Computed values

Formula	Symmetry	Case	Method	Remark	Result	experimental value
dysprosium-doped Hf$_{0.5}$Zr$_{0.5}$O$_2$ in the polar Pca2_1 phase, Dy on 18.8% of cation sites with compensating V_O on 4.69% of O sites	-	no applied stress, one SQS realization with cell contents Hf$_{13}$Zr$_{13}$Dy$_6$O$_{61}$	DFT (LDA)	not checked against measurements; the polar phase is strongly distorted; a more distorted form of the stress-free polar phase is lower	unit-cell parameter a 5.172 angstrom; b-axis lattice constant 5.086 angstrom; c-axis length 5.087 angstrom	-
In/Nb co-substituted Pca2₁ ZrO$_2$ (In on 3.12% of cation sites, Nb on 3.12% of cation sites)	-	no applied stress, one SQS realization with cell contents Zr$_{30}$InNbO$_{64}$	r²SCAN+rVV10	not checked against measurements	unit-cell parameter a 5.270 angstrom; b-axis lattice constant 5.057 angstrom; c-axis length 5.082 angstrom	-
barium gallium hydride (BaGa$_2$H$_2$)	#164	-	DFT-r2SCAN	-	a-axis lattice constant 4.516 angstrom; unit cell dimension c 4.959 angstrom	a = 4.529, c = 4.899 Å (diffraction)
Re3B	Cmcm	axes a < c < b	DFT-r2SCAN	-	a-axis lattice constant 2.897 angstrom; cell length b 9.341 angstrom; unit cell dimension c 7.280 angstrom	a = 2.89, b = 9.313, c = 7.258 Å (diffraction, on the paper's own axes)
La/Mo co-substituted Pca2₁ ZrO$_2$ (La on 6.25% of cation sites, Mo on 3.12% of cation sites)	-	no applied stress, one SQS realization with cell contents Zr$_{29}$La$_2$MoO$_{64}$	r²SCAN+rVV10	not checked against measurements	unit-cell parameter a 5.305 angstrom; b-axis lattice constant 5.103 angstrom; c-axis length 5.120 angstrom	-
AlN in the flat-layer P6_3/mmc-type hexagonal structure (planarity imposed), 8.33% of cation sites occupied by Gd	-	wz (0001) in-plane lattice, ε$_∥$ = +2%, 1 SQS, Al$_{44}$Gd$_4$N$_{48}$	DFT-PBEsol	not checked against measurements	unit-cell parameter a 3.240 angstrom; c-axis length 4.431 angstrom	-
wurtzite GaN alloyed with B at 8.33% of the cation sites	-	(0001) film, ε$_{xx}$ = ε$_{yy}$ = 0%, single SQS cell (Ga$_{44}$B$_4$N$_{48}$)	DFT-r2SCAN	not checked against measurements	unit-cell parameter a 3.132 angstrom; c-axis length 5.103 angstrom	-
magnesium ruthenium boride (Mg$_2$Ru$_5$B$_4$)	#55	lattice parameters ordered b > a > c	DFT-r2SCAN	-	a-axis lattice constant 8.356 angstrom; cell length b 9.995 angstrom; unit cell dimension c 2.947 angstrom	a = 8.376, b = 10, c = 2.954 Å (diffraction, on the paper's own axes)
wurtzite AlN alloyed with Sc at 16.7% of the cation sites	-	(0001) film, ε$_{xx}$ = ε$_{yy}$ = -1%, single SQS cell (Al$_{40}$Sc$_8$N$_{48}$)	DFT-r2SCAN	not checked against measurements	unit-cell parameter a 3.152 angstrom; c-axis length 5.048 angstrom	-
wurtzite GaN alloyed with Dy at 4.17% of the cation sites	-	no applied stress, one SQS realization with cell contents Ga$_{46}$Dy$_2$N$_{48}$	r²SCAN+rVV10	not checked against measurements	unit-cell parameter a 3.202 angstrom; c-axis length 5.200 angstrom	-
Zn/Hf co-substituted wurtzite AlN with cation-site fractions of 8.33% Zn and 8.33% Hf	-	(0001) film, ε$_{xx}$ = ε$_{yy}$ = +3%, single SQS cell (Al$_{40}$Zn$_4$Hf$_4$N$_{48}$)	r²SCAN+rVV10	not checked against measurements	unit-cell parameter a 3.256 angstrom; c-axis length 4.888 angstrom	-
zinc-blende AlN co-doped with 8.33% Zn on the cation sublattice and 8.33% O on the anion sublattice	-	no applied stress, one SQS realization with cell contents Al$_{44}$Zn$_4$N$_{44}$O$_4$	DFT (LDA)	not checked against measurements	unit-cell parameter a 4.352 angstrom	-